1. GaN: GaN with 1 C, 1 Ga and 1 O added, and 2 N removed, in charge state +1, structure e2a9e6: our DFT code (PBEsol) energy relative to the initial configuration -0.18 eV
2. Cs2HfI6 [Fm-3m]: r2SCAN+rVV10 volume 43.1 Å^3/atom [experiment: volume = 43.46 Å³/atom (diffraction)]
3. (10-10)-oriented hexagonal LiBa2Si3 surface [P6/mmm]: PBE surface energy per unit area 0.66 J m⁻²
4. tetragonal Li2BeO2 [I-42d]: r²SCAN calculated lowest direct bandgap 6.48 eV
5. orthorhombic InSnF3 [P2_12_12_1]: r²SCAN magnetization M 0.00 μB/atom
6. monoclinic Sr5La7Cu12O36 [C2]: r²SCAN volume 11.3 Å^3/atom
7. Zr3Si5/Si interface with 1/3 ML Ga in plane 2 and a doping concentration of 3 × 10²⁰ cm⁻³: our DFT code (r2SCAN) n-type Schottky barrier height 0.220 eV, EF depth into the slab bands 0.00 eV, log10 of the p-type specific contact resistance -8.46 Ω cm²
8. (1 1 0)-oriented cubic AuBe surface [Pm-3m]: r²SCAN vacuum work function 5.07 eV
9. Ge with 35% Si, doped with 10^19.4 cm⁻³ Ga, grown at 850 °C with 10^−1.5 bar of hydrogen, annealed at 650 °C: HSE (25% exact exchange in Si, 33% in Ge) defect energies with mass action (remark: in holes, at the solubility limit) log₁₀(doping limit/cm⁻³) 20.40
10. monoclinic W2P3 [C2/m]: r²SCAN mass per unit volume 9.83 g/cc, energy relative to the most stable decomposition products 15 meV/atom, cohesive energy of the solid 5.62 eV atom⁻¹, density of states at the Fermi level 0.30 per eV per atom
11. Ga2In2As3Sb at a strain of −2%: VASP (HSE06, coarse mesh) log10 of the direct electron-electron-hole Auger recombination coefficient -27.17 cm⁶/s, common logarithm of the Auger coefficient for the direct ehh process -26.62 cm⁶/s, valley offset ΔE from Γ to the lower of X and L 0.469 eV
12. Ba3Pd8 [P-4m2]: r²SCAN energy relative to the most stable decomposition products 55 meV/atom, density of states at the Fermi level 0.54 per eV per atom